Calculated properties

rock-salt NaF (space group Fm-3m) was studied in MACE-MPA-0 (machine-learned potential), where its volume per atom equals 13 Å³ per atom. Measurements on NaF (Fm-3m) find a volume of 12.49 Å³/atom (341 K, diffraction).
Within PET-OMAD-S (machine-learned potential), AgNb (space group Pmma) is found to have a volume per atom of 17 Å³ per atom.
Cu₂PtO₄ (space group I4₁/a) was studied in r2SCAN, where its volume per atom equals 11 Å³ per atom.
tetradymite-type Sb2SeTe2 (space group R-3m) (+0.8% biaxial strain in the (0001) plane) was studied in vdW-DF-C09, where its volume per atom equals 31 Å³ per atom. When unstrained Sb2SeTe2 (R-3m) is measured, the volume is 30.32 Å³/atom (302 K, diffraction).
wurtzite manganese telluride (space group P6₃mc) (at p = 3 GPa) was studied in PBE, where its volume per atom equals 30 Å³ per atom. Experimentally, MnTe (P63/mmc) at ambient pressure has a volume of 24.89 Å³/atom (diffraction).
PtGeSb₂Te₅ (space group P3m1) ((0001) plane strained biaxially by -1.5%) was studied in rev-vdW-DF2, where its volume per atom equals 28 Å³ per atom.
AlIn₅N₆ (space group P3m1) ((0001) plane strained biaxially by +1.5%) was studied in GFN1-xTB (tight binding), where its volume per atom equals 17 Å³ per atom.
Within PBE, fluorite-type copper dialuminide is found to have a volume per atom of 16 Å³ per atom. As measured, CuAl2 (I4/mcm) has a volume of 14.96 Å³/atom (diffraction).
beta-cadmium indium selenide (space group I-4) was studied in PBEsol, where its volume per atom equals 28 Å³ per atom.
TaBiSr₂O₆ (space group R-3) was studied in PET-OMAD-S+D3(BJ) (machine-learned potential), where its volume per atom equals 14 Å³ per atom.
Within MACE-MPA-0+D3(BJ) (machine-learned potential), SnMg₂GeO₆ (space group R3) is found to have a volume per atom of 10 Å³ per atom.
Within PBEsol, spinel V₂MnO₄ is found to have a volume per atom of 11 Å³ per atom. Measurements on it find a volume of 11.04 Å³/atom (diffraction).